{"formula": "Cd2SSe", "sg": "R3m", "xc": "LDA", "energy of formation [eV/atom]": -0.61}
{"formula": "hcp Ru", "sg": "P63/mmc", "xc": "GGA-PBEsol", "volume [Å³/atom]": 13.3, "lab value": "volume = 13.57 Å³/atom (diffraction)"}
{"formula": "B1 lead(II) selenide", "case": "under biaxial strain of -0.8% in the (001) plane", "xc": "GGA-PBE", "volume [Å³/atom]": 29.5, "lab value": "unstrained PbSe (Fm-3m): volume = 28.71 Å³/atom (diffraction)"}
{"formula": "KZnSb", "sg": "P6_3mc", "xc": "HSE06@PBE", "calculated smallest direct gap [eV]": 1.019}